DFT results

When TiNbO4 (I-4m2) is calculated with DFT (PBE), the volume is 12.6 Å³/atom.
We ran DFT-LDA on tetragonal HgMgSeTe (P4/mmm) and found that its volume is 24.1 Å³/atom.
We ran DFT (PBE) on cubic perovskite PbZrO$_{3}$ and found that its volume is 14.6 Å³/atom. When PbZrO3 (Pbam) is measured, the volume is 14.27 Å³/atom (100 K, diffraction).
We ran PET-OMAD-S (machine-learned potential) on hexagonal TaNb$_{5}$C$_{6}$ (P-6m2) and found that its volume is 11.3 Å³/atom.
When Cd3SSeTe (Imm2, orthorhombic) is calculated with Stillinger-Weber (force field), the volume is 28.6 Å³/atom.
We ran MACE-MPA-0 (machine-learned potential) on hexagonal ordered Y$_{5}$Ge$_{1.5}$Si$_{1.5}$ (P-62m) and found that its volume is 24.9 Å³/atom.
We ran DFT (PBE) on rhombohedral MgIrP$_{2}$ (R3m) and found that its volume is 21.0 Å³/atom.
When hexagonal Cu$_{3}$Al (P6$_{3}$/mmc) is calculated with DFT (r2SCAN), the volume is 12.1 Å³/atom.
We ran PBE+SOC on trigonal CdHgSeTe (P3m1) and found that its volume is 33.2 Å³/atom.
We ran r²SCAN+rVV10 on WPtSe4 (P2/m) and found that its volume is 21.8 Å³/atom.
When orthorhombic PbMgCdSn$_{2}$S$_{5}$ (Fmm2) (I4mm order with 40% unlike pairs) is calculated with PET-MAD-S 1.6 (machine-learned potential), the volume is 23.1 Å³/atom.
When LaO (R3m) is calculated with DFT (PBE), the volume is 22.7 Å³/atom.